WMoTa$_2$S$_8$ (space group P3m1), (0001) plane strained biaxially by -1.5% by PBE+D3(BJ) -> lattice strain Δd/d$_0$ of the (0001) planes 0.336 %
Ga$_4$AlAs$_5$ (space group Imm2), -0.75% uniaxial deformation along [100] by PBEsol -> maximum first-shell bond length around gallium 2.467 Å, strain averaged over the two transverse directions 0.184 %
gallium(II) selenide (GaSe), 2D form, under an in-plane biaxial strain of +2% by MACE-MPA-0 (machine-learned potential) -> lowest Γ-point phonon frequency excluding acoustic modes (imaginary reported as negative) 54.20 cm⁻¹
LaSc$_2$AlO$_6$ (space group Pmn2$_1$) by MACE-MPA-0 (machine-learned potential) (remark: without LO-TO splitting) -> maximum zone-center phonon frequency (no LO-TO splitting) 670 cm⁻¹
RuAl2 (space group I4/mmm), at 5 GPa by TPSS -> lowest Γ-point phonon frequency excluding acoustic modes (imaginary reported as negative) 272.0 cm⁻¹
B2 lithium auride by PBE -> mass density 11.12 g/cm³, mean NN distance 2.704 Å, cell parameter a 3.122 Å, average of the 8 shortest interatomic distances from the Au site 2.704 Å
Na$_2$Li$_2$OTe (space group R3m) by PBE -> calculated minimum direct band gap 1.006 eV
alpha-mercuric sulfide by LDA -> mean atomic volume 21.0 Å3/atom; vs measured: volume 23.55 Å³/atom (diffraction)
Nb$_2$W$_2$S$_7$Se (space group Pm) by GFN1-xTB (tight binding) (remark: doubtful: this method may have relaxed the cell to another structure than the given one) -> DOS near E$_F$ (about ±0.4 eV) 0.535 states/eV per atom
Sn$_2$SSe$_3$ (space group C2/m), (100) plane strained biaxially by -2% by PBEsol+D3 (remark: doubtful) -> harmonic average of the effective mass of holes over crystal directions 0.432 m_0
MnBr2 (space group P-3m1), on the lattice of CoBr2 by vdW-DF2 -> calculated bandgap 1.55 eV; vs measured: MnBr2 (P-3m1): band gap 5.1 eV (film, 2 layers, 1.7 K, scanning tunnelling spectroscopy)
Zr$_4$S$_2$Se$_3$Te$_3$ (space group P3m1) by optB88-vdW (remark: doubtful: it includes the strain energy of another functional's geometry) -> enthalpy of formation -1.17 eV atom⁻¹
Mg2CdZnSe4 (space group Pm) by HSE06@PBE -> calculated minimum direct band gap 2.356 eV
GeCr$_3$MnO$_7$ (space group P6$_3$) by PBE+U -> enthalpy of formation -2.00 eV atom⁻¹
Ca2NiH4 (space group Cmmm) by PET-OMat-S (machine-learned potential) -> lowest Γ-point phonon frequency excluding acoustic modes (imaginary reported as negative) -275.6 cm⁻¹
Al$_2$PAs (space group Pmn2$_1$) by LDA -> calculated bandgap 1.55 eV
La$_2$Ni$_2$GaAs (space group Imm2) by optB88-vdW -> enthalpy of formation -0.78 eV atom⁻¹
3R-WS2 (space group R3m), at 3 GPa by HSE06@PBE -> calculated bandgap 1.15 eV; vs measured: WS2 (3R, R3m) at ambient pressure: optical gap 2.07 eV
KCrO2 (space group R-3m) by PBEsol (remark: not the ground state) -> mass density 4.312 g/cm³, mean NN distance 2.173 Å, cell parameter a 3.055 Å, unit cell dimension c 17.59 Å, average of the 6 shortest interatomic distances from the Cr site 2.024 Å; vs measured: a = 3.042, c = 17.888 Å
EuSrO2 (space group P4/mmm) by PBE -> enthalpy of formation -2.73 eV atom⁻¹
HfNbCN (space group P3m1) by PBE+SOC (remark: doubtful: it includes the strain energy of another functional's geometry) -> enthalpy of formation -1.04 eV atom⁻¹
Sn2S3Se (space group Cm) by PBE+D3 -> mean atomic volume 24.2 Å3/atom
Pt$_5$Ga$_3$ (space group Cmmm) by PBE -> enthalpy of formation -0.55 eV atom⁻¹
Pb6SeTe5 (space group P-3m1), -2% uniaxial strain along [11-20] by r2SCAN -> calculated bandgap 0.80 eV
In$_2$TeSe (space group R3m) by PET-OMAD-S+D3(BJ) (machine-learned potential) -> lowest Γ-point phonon frequency excluding acoustic modes (imaginary reported as negative) 29.02 cm⁻¹
CdCoO$_2$ (space group P-4m2), under uniaxial strain of +1% in the [110] direction, other dimensions fixed by PBEsol (remark: doubtful) -> DOS near E$_F$ (about ±0.4 eV) 0.500 states/eV per atom
Co$_3$VAsO$_8$ (space group C2/m) by PBE+U -> calculated band gap on the k-point mesh, which may exceed the true gap (0 if below 0.1 eV) 2.18 eV
Ni$_6$SbTe$_2$ (space group I4mm) by WC -> enthalpy of formation -0.06 eV atom⁻¹
Hg$_4$Te$_3$S (space group Cmmm) by r2SCAN+rVV10 -> DOS near E$_F$ (about ±0.4 eV) 0.466 states/eV per atom
Cs$_2$PdF$_6$ (space group Fm-3m), -2% uniaxial deformation along [111] by r2SCAN -> average electron effective mass 3.23 m_0
LaCu2Ge2 (space group I4/mmm) by LDA -> DOS near E$_F$ (about ±0.2 eV) 0.289 states/eV per atom
Ga3AlAs4 (space group Amm2), at 2 GPa by PBE -> cell parameter a 4.038 Å, b-axis lattice constant 8.068 Å, unit cell dimension c 11.39 Å, mass density 4.796 g/cm³, mean NN distance 2.466 Å, d$_{min}$(Al–first shell) 2.460 Å